First-principles data

tetragonal TaPt$_{2}$Al$_{5}$ (I4/mmm) by LDA (VWN) => calculated E$_{gap}$ 0.00 eV
monoclinic C$_{5}$H$_{12}$N$_{2}$S (P2$_{1}$/c), under 2 GPa pressure by GW (G0W0 from PBEsol) => calculated E$_{gap}$ 6.25 eV
hexagonal Nb$_{4}$Zn$_{3}$ (P6/mmm) by HSE06 hybrid DFT => calculated E$_{gap}$ 0.00 eV
orthorhombic BaMgF$_{4}$ (Cmcm), +1% [010] uniaxial strain by SCAN0 => calculated E$_{gap}$ 10.38 eV [experiment: unstrained BaMgF4 (Cmc21): optical gap 9.5 eV (absorption onset from transmission and excitation spectra)]
rhombohedral Li$_{4}$NCl (R$\bar{3}$m), (10$\bar{1}$0) plane strained biaxially by -1.5% by r2SCAN meta-GGA => calculated E$_{gap}$ 2.15 eV
triclinic C$_{10}$H$_{12}$N$_{2}$Te$_{4}$ (P$\bar{1}$) by DFT-LDA => calculated E$_{gap}$ 1.52 eV
tetragonal Mo$_{5}$RuGe$_{2}$ (P$\bar{4}$m2) by HSE06 hybrid DFT => calculated E$_{gap}$ 0.00 eV
tetragonal CaCuAs (I4$_{1}$md) by r2SCAN meta-GGA => calculated E$_{gap}$ 0.00 eV
triclinic C$_{8}$H$_{14}$O$_{4}$ (P1), under 1 GPa pressure by PBEsol+D3 => calculated E$_{gap}$ 4.95 eV
VWNb2S8 (Cmmm) by AM05 => calculated E$_{gap}$ 0.00 eV
orthorhombic Y$_{8}$C$_{2}$BiPb$_{3}$ (Amm2) by r2SCAN+SOC => calculated E$_{gap}$ 0.00 eV
orthorhombic BeHg$_{3}$Se$_{2}$Te$_{2}$ (Cmm2) by B1WC => calculated E$_{gap}$ 0.83 eV
rhombohedral AsP$_{3}$ (R3m), (0001) plane strained biaxially by -0.75% by r2SCAN+D3(BJ) => calculated E$_{gap}$ 0.00 eV
orthorhombic Ta$_{5}$Mn (Cmmm) by GGA-PBEsol => calculated E$_{gap}$ 0.00 eV
orthorhombic La$_{3}$Pd$_{4}$Zn$_{4}$ (Immm) by r2SCAN meta-GGA => calculated E$_{gap}$ 0.00 eV
tetragonal Mg$_{6}$RuS$_{6}$O$_{2}$ (I4/mmm) by HSE03 => calculated E$_{gap}$ 1.90 eV